According to PET-MAD-S 1.6+D3(BJ) (machine-learned potential), tellurium(VI) oxide [P6322, No. 182] has a volume per atom of 11.0 Å³ per atom. In experiments on TeO3 (R-3c), the volume is 11.27 Å³/atom (diffraction).